Computed values

BiClTe (P6₃mc, #186), ultrathin sheet, 3-layer stack by r²SCAN+D3(BJ) -> calculated band gap 0.44 eV [observed: BiClTe (P63mc): band gap 0.77 eV (an absorption edge that doping may raise slightly, at 5 K, by infrared transmission, on thin flakes)]
orthorhombic F₂Pb, indium incorporated on the lead sublattice (In_Pb), 1 of 8 replaced by DFT (PBE) -> net spin moment of the cell 1 μB, largest spin moment on one atom 0.185 μB